Calculations on Sr2AlNbO6 (Fm-3m) (+3% uniaxial strain along [111]) with hybrid DFT (HSE06) yield a calculated band gap of 4.38 eV.
Calculations on PdInSn (Ima2) with PET-OMat-S (machine-learned potential) yield a shear modulus (Hill average) of 29.08 GPa, a Young's modulus (Hill average) of 77.05 GPa, a Poisson's ratio (Hill average) of 0.325, a longitudinal speed of sound in a polycrystal of 3.573 km/s, a transverse speed of sound in a polycrystal of 1.820 km/s and an elastic Debye temperature of 218.6 K.
With DFT (r2SCAN), we obtain for CaZnAl (P4/nmm) (remark: doubtful) a Drude plasma energy (mean over directions) of 4.787 eV, a Drude plasma energy (in the basal plane) of 5.579 eV, a Drude plasma energy (along c) of 2.547 eV and a resistivity times mean free path, ρλ (along c) of 46.35 10⁻¹⁶ Ω m².
Calculations on gamma-CsSnBr₃ with rev-vdW-DF2 yield a formation energy of -1.55 eV/atom.
With PET-OMat-S (machine-learned potential), we obtain for Bi2ScAlO6 (R-3) a shear modulus (Hill average) of 76.67 GPa, a Young's modulus (Hill average) of 190.1 GPa, an elastic constant C11 of 252.3 GPa, an elastic constant C12 of 85.07 GPa, an elastic constant C13 of 53.33 GPa and an elastic constant C33 of 216.8 GPa.
With SevenNet-l3i5 (machine-learned potential), we obtain for W3Ru (Pm-3m) a volume of 15.9 Å³/atom.
Calculations on SrCaSF₂ (I4mm) (1/1 superlattice) with r2SCAN+D4 yield a mean electron effective mass of 0.77 m_e.
With hybrid DFT (HSE06), we obtain for Zr₃CoNi₂Ga₃ (P6̄2m) (in the unit cell of Zr₃CoNi₂Al₃) a density of states within about 0.2 eV of the Fermi level of 0.483 states/eV per atom.
Calculations on BaSnZnSb₂ (Cmc2₁) (external pressure of 1 GPa) with r2SCAN+SOC yield a density of states within about 0.2 eV of the Fermi level of 0.094 states/eV per atom.
Calculations on NbO (R-3m) with DFT (PBEsol) (remark: without LO-TO splitting) yield a highest zone-center phonon frequency of 393 cm-1.
Calculations on WZ GaAs (-1% biaxial strain parallel to (112̄0)) with MS1 yield a calculated smallest direct gap of 0.745 eV. In experiments on unstrained GaAs (sphalerite, F-43m), the band gap is 1.42 eV (298 K).
Calculations on Ta₂O₅ (Cmmm) (+0.8% biaxial strain parallel to (010)) with DD-RSH-CAM yield a calculated smallest direct gap of 5.003 eV. As measured, unstrained Ta2O5 (Amm2) has a band gap of 4.0 eV (powder, diffuse reflectance).
With HISS+SOC, we obtain for NbAs₂ (C2/m) (under biaxial strain of +3% in the (100) plane, other dimensions fixed) an energy relative to the unstrained cell of 32.48 meV/atom and a mean in-plane stress, positive in tension of 9.093 GPa.
Calculations on HfZrS3Se (Cm) with DFT-LDA yield a hole mass (harmonic mean over directions) of 0.413 m_e.
With DFT (PBEsol), we obtain for RbCu₃TeSe (P3m1) a bulk modulus of 18 GPa.
With WC, we obtain for ZnInAl3 (Cm) a density of states within about 0.4 eV of the Fermi level of 0.397 states/eV per atom.